NaZnAs in P4/nmm, neutral vacant Zn site (Va(Zn)), zinc chemical potential at its upper limit | r²SCAN | formation energy: 1.20 eV
wurtz-stannite Cu2HgSiS4 | HSE06+D3 | mean atomic volume: 18.7 A^3/atom
Y3Fe2Ru4 (1 0 2) in P-1 | r2SCAN+rVV10 | surface energy γ: 2.25 J/m2
PbMg8Zn3Te12 in P1 | DD-r2SCANH with spin-orbit coupling | calculated band gap: 2.46 eV
Mg36TcIr17 in P4/mmm, no spin | r²SCAN | mean atomic volume: 16.5 A^3/atom
Ba2Mg17 in R-3m, (11-23) surface | r2SCAN+rVV10 | surface energy γ: 0.81 J/m2
Cu2NiO3 (0 2 1) in Pmmn | r²SCAN | surface energy γ: 0.91 J/m2
LaIn2 in Imma | r²SCAN | mean atomic volume: 28.4 A^3/atom
nitronium tetranitratoaurate in P21/c | HSE06+D3 | mean atomic volume: 13.1 A^3/atom; vs measured: volume = 13.02 Å³/atom (293 K, diffraction)
ZrNbO4F in P2221 | r²SCAN | formation energy: -3.35 eV per atom
YbAgAl2 (01-12) in R-3m | r²SCAN | E_ad (intact CH4, r2SCAN): -0.31 eV
HfTi5N6 in C2/m | r2SCAN+rVV10 (remark: 100% if the elements aren't told apart) | area fraction of the dominant facet family in the Wulff shape: 67 %
chalcopyrite copper gallium telluride | GGA-PBEsol | total magnetic moment per atom: 0.00 μ_B/atom
Ag2CdSiTe4 in I-42m | r2SCAN+rVV10 (remark: no self-trapped carrier was found) | stabilisation energy of the self-trapped hole relative to the delocalised hole: 0.00 eV
ScNiB4 (2 1 1) in Pbam, nonmagnetic calculation | r²SCAN | surface energy γ: 2.00 J/m2
chalcopyrite magnesium silicon phosphide | HSE | calculated minimum direct band gap: 2.00 eV; vs measured: band gap = 2.34 eV (chalcopyrite, UV-vis-NIR transmittance)
chalcopyrite BeGeAs2 | a fit to the RPA's screening (on r2SCAN's bands) | screening parameter μ: 1.23 Å⁻¹
Cs2Pb2Te3 (1 1 0) in I213 | r2SCAN+rVV10 | surface energy γ: 0.17 J/m2
Hg7Cd8PtSe8S8 in P1 | r2SCAN+rVV10 | maximum local magnetic moment: 0.68 μB | saturation magnetization: 0.00 T | E(lowest non-FM order) − E(FM): -15 meV per magnetic atom
Mn5Co3 in P4/mmm | r²SCAN | mean energy for a set of vacant lattice sites: 1.76 eV
CaSnSe2 in R-3m, (0001) surface | RPBE | ΔE_H (RPBE): 1.35 eV
ScCoSi in P4/nmm | r²SCAN | mean atomic volume: 15.1 A^3/atom
RhSbS in P213 | r2SCAN+rVV10 | density: 7.71 g/cm3 | cohesive energy: 4.59 eV per atom; vs measured: density = 7.79 g/cm³ (pyrite type, 298 K, ordered, X-ray density)
SrMgPt in Pnma | r²SCAN | density: 7.09 g/cm3 | ΔE vs. competing phases: -34 meV/atom | cohesive energy: 3.86 eV per atom | DOS at E_F: 0.31 per eV per atom